[PBE] Nb₃VO₈ in P2/m, monoclinic: calculated E_g = 0.00 eV
[PET-MAD-S 1.6 (machine-learned potential)] RbLiAu₂ in P4/mmm, tetragonal, pressurized to 4 GPa: cell volume per atom = 20.6 Å³ per atom
[r2SCAN] tetragonal SrHfO3 in I4/mcm: heat of formation = -3.75 eV per atom; vs measured: SrHfO3 (monoclinic): formation enthalpy -1827 kJ/mol
[PBE] LaYGa₂O₆ in R32, rhombohedral (remark: doubtful): hole effective mass (harmonic mean over directions) = 1.691 m₀
[PBE] VMn₂Al₄ in Cmmm, orthorhombic: unit-cell parameter a = 5.196 angstrom, b-axis lattice constant = 8.061 angstrom, lattice parameter c = 4.811 angstrom
[r2SCAN] Ti₂S₂SeTe, 2D sheet (remark: doubtful): density of states within about 0.2 eV of the Fermi energy = 0.263 states/eV per atom
[AM05] TiMo in Cmmm, orthorhombic: density of states within about 0.2 eV of the Fermi energy = 1.163 states/eV per atom, Fermi-surface average of v_F = 4.567 10⁵ m/s
[PBE+U] Fe3SiO5 in Pmn21: cell volume per atom = 11.5 Å³ per atom
[HSEsol] Mo₄InSe₈ in F-43m, cubic: maximum local spin moment = 0.235 μB
[GW (G0W0 from PBE)] BaSrTi₂O₆ in Pm, monoclinic: calculated E_g = 3.82 eV; vs measured: Ba0.5Sr0.5TiO3 (alloy, Pm-3m): optical gap 3.05 eV (film, spin-coated at 5500 rpm on Si, annealed at 850 C, Tauc plot from reflectance)
[PBEsol] beta-SiC, -1.2% axial strain in the [001] direction: cell volume per atom = 10.3 Å³ per atom; vs measured: unstrained SiC (F-43m): volume 10.35 Å³/atom (diffraction)
[PET-OMAD-S (machine-learned potential)] Hf₇V in P-6m2, hexagonal, ε_biax = +2% in the (0001) plane: cell volume per atom = 21.2 Å³ per atom
[PBEsol] MgZn₄O₅ in R3m, rhombohedral: m_e* = 0.17 m₀
[HSE06@PBE] InGaN₂ in P-4m2, tetragonal: calculated minimum direct energy gap = 1.146 eV; vs measured: In0.5Ga0.5N (alloy, wurtzite, P63mc): band gap 1.75 eV (film, 295 K, optical absorption)
[rigid-ion Morse (force field)] ZrTi₂GeO₈ in P2, monoclinic, -1.5% axial strain in the [010] direction: cell volume per atom = 11.8 Å³ per atom
[PBE+D3(BJ)] MoSSe in P-6m2, hexagonal, ε_biax = +0.8% in the (0001) plane (remark: doubtful): mean electronic dielectric constant ε_∞ = 13.90